| Formula | Space group | Case | lab value | Functional | Remark | Result |
|---|---|---|---|---|---|---|
| vacancy-ordered double perovskite PdCs2Br6 | - | - | - | WC | - | atomic volume 33.1 Å³ per atom |
| ZrNbN2 | P-6m2 | +1% biaxial strain in the (0001) plane, other dimensions held | - | PBE | - | density of electronic states g(E) within roughly 0.2 eV on either side of the Fermi level 0.410 states/eV per atom; avg. Fermi velocity vF 4.143 10⁵ m/s |
| SnSi3Ge4 | P-43m | -2.25% biaxial strain in the (111) plane, other dimensions held | - | GFN1-xTB (tight binding) | - | computed band gap Eg 0.00 eV |
| ZrS2 | - | 2D sheet | - | LDA | - | softest optical mode frequency at q = 0 (negative if unstable) 162.8 cm^-1 |
| Sc2Te3 | - | sheet | - | LDA | without LO-TO splitting | highest-frequency Γ mode without LO–TO splitting 260 cm^-1 |
| pre-perovskite PbTiO3 | I4/m | - | a = 12.385, c = 3.82 Å (293 K, synchrotron powder diffraction); PbTiO3 (tetragonal, P4mm): density 7.999 g/cm³ (single crystal) | PBE | - | unit-cell parameter a 12.68 Å; cell parameter along the c axis 3.798 Å; mass density 6.592 g cm⁻³; mean NN distance 1.931 Å; minimum first-shell distance around Pb 2.259 Å; distance from Pb to its farthest first-shell neighbor 2.608 Å |
| Ca2NH | #164 | fixed Ca2NF cell | - | PBEsol | - | computed lowest direct band-gap energy E_dir 1.783 eV |
| Cr3InO4Cl4 | - | 2D sheet, strained -0.75% along both in-plane axes | - | PBEsol | doubtful | ionisation energy 5.39 eV |
| Zn3Cd4BeTe8 | #6 | biaxially strained by +2% in the (100) plane, cell otherwise fixed | - | PBE0@PBE | - | computed band gap Eg 2.51 eV |
| GeTi2VO8 | #35 | - | - | PBE | - | atomic volume 10.3 Å³ per atom |
| VZrHfSe6 | - | 2D sheet, strained +2% along both in-plane axes | - | PBEsol | - | mean NN distance 2.680 Å; minimum first-shell distance around Se 2.602 Å |
| TiZrSn2O6 | #99 | - | - | revTPSS | - | E_f -2.39 eV atom⁻¹ |
| InBP2 | P-4m2 | +3% biaxial strain in the (001) plane | - | r2SCAN | - | εzz (z normal to the (001) plane) -1.969 % |
| MnAgK2F6 | #225 | - | - | PBE | - | total magnetic moment per atom 0.40 μB/atom |
| LuLaO3 | #156 | +0.75% (0001) biaxial strain | unstrained LuLaO3 (perovskite, Pnma): optical gap 5.6 eV | PBE | - | computed band gap Eg 4.08 eV |
| ordered Ge0.75Si0.25O2 | #10 | +2.4% (010) biaxial strain | - | rigid-ion Morse (force field) | - | elastic strain energy 14.36 meV per atom; direction-averaged in-plane stress σip (positive for tension) 9.812 GPa |